Simulation summary

We ran N12 on NiAuCu2 in R3m and found that its magnetic moment is 0.00 Bohr magnetons per atom.

When LiZrPtIn in F-43m is calculated with vdW-DF3-opt2, the mean atomic volume is 17.2 A^3/atom.

When GaAl2PAs2 in I-4m2 (-1% uniaxial strain parallel to [001]) is calculated with GFN1-xTB (tight binding), the energy difference ΔE with respect to the unstrained lattice is 0.374 meV atom⁻¹ and the stress along the uniaxial loading direction (positive for tension) is -0.541 GPa.

When strontium zinc oxide (SrZnO2) in R-3m is calculated with DFT-HSE06, the calculated energy gap is 3.84 eV. Measurements on SrZnO2 (Pnma) find a band gap of 3.95 eV (nanostructure, optical absorption edge).

We ran DFT (LDA) on YLuAl6 in P-6m2 and found that its calculated energy gap is 0.00 eV.

When Cd2Zn4TeSSe4 in P1 is calculated with PET-OMAD-S (machine-learned potential), the mean atomic volume is 24.5 A^3/atom.

When CoFCl in P2_1/m is calculated with r2SCAN+rVV10, the lowest q = 0 optical phonon frequency ν_opt (minus sign if imaginary) is 86.09 1/cm.

When Pb5Se7 in C2/m is calculated with SOGGA11, the calculated energy gap is 0.00 eV.

When BGaAl3As5 in Imm2 is calculated with r2SCAN+rVV10, the electron effective mass is 0.21 m₀.

We ran DFT-HSE06 on HfRuCoAl in F-43m and found that its calculated minimum direct band gap is 0.569 eV, its Hill-averaged shear modulus GH is 133.6 GPa, its VRH-averaged elastic modulus E is 329.6 GPa, its stiffness matrix element C11 is 386.1 GPa, its stiffness matrix element C12 is 116.1 GPa and its stiffness matrix element C44 is 132.7 GPa.

When zinc(II) selenide (ZnSe) (shear strain of +5.4% between the [110] and [001] directions) is calculated with PBEsol on HSE06 bands + SOC, the directionally averaged electron mobility at 300 K is 735.8 cm2/V·s and the isotropically averaged hole mobility (T = 300 K) is 105.2 cm2/V·s. In experiments on unstrained ZnSe (F-43m), the electron mobility is 600 cm²/(V s) (295 K) and the hole mobility is 28 cm²/(V s) (298 K).

When Mg2STe in P3m1 (-2% uniaxial strain parallel to [0001]) is calculated with DFT-HSE06, the lowest q = 0 optical phonon frequency ν_opt (minus sign if imaginary) is 32.21 1/cm.

When TiPt8 in I4/mmm is calculated with optB88-vdW, the formation enthalpy is -0.46 eV per atom.

We ran r2SCAN+D3(BJ) on aluminium vanadate (AlVO4) in C2/m (remark: doubtful) and found that its electron effective mass is 2.98 m₀.

When Sc2WN4 in Fddd is calculated with DFT-HSE06, the calculated energy gap is 1.73 eV.

We ran PET-OMAD-S (machine-learned potential) on zirconium(IV) nitride (Zr3N4) in R-3m (remark: without LO-TO splitting) and found that its top zone-centre optical mode is 693 1/cm.